Calculations on rutile-type MnF$_{2}$ with DFT-r2SCAN yield a formation energy per atom of -2.89 eV atom⁻¹. Experiment gives MnF2 (P42/mnm) a formation enthalpy of -803 kJ/mol (298 K). With OFR2, we obtain for SnF4 (space group I4/mmm) a formation energy per atom of -2.36 eV atom⁻¹. In experiments on it, the formation enthalpy is -1188 kJ/mol (298.15 K). Calculations on MnPSe$_{3}$ (space group R$\bar{3}$, no. 148) with MS2 yield a formation energy per atom of -0.38 eV atom⁻¹. Calculations on xenotime YbPO$_{4}$ with PBE+D3 yield a formation energy per atom of -2.78 eV atom⁻¹. As measured, it has a formation enthalpy of -1937 kJ/mol (powder, 298 K, oxide-melt drop solution calorimetry). Calculations on zinc-blende CdSe with PBE0 yield a formation energy per atom of -0.77 eV atom⁻¹. As measured, CdSe (P63mc) has a formation enthalpy of -32.6 kcal/mol (300 K). With r²SCANh, we obtain for Cu$_{2}$O(SO$_{4}$) (space group C2/m, no. 12) a formation energy per atom of -1.15 eV atom⁻¹. In experiments on Cu2O(SO4) (C2/m), the formation enthalpy is -223.8 kcal/mol (single crystal, 298 K). With r²SCAN+D3, we obtain for KSi2P3 (space group C2/c) a formation energy per atom of -0.45 eV atom⁻¹. Calculations on D03 Fe$_{3}$Ga with r²SCANh yield a formation energy per atom of -0.04 eV atom⁻¹.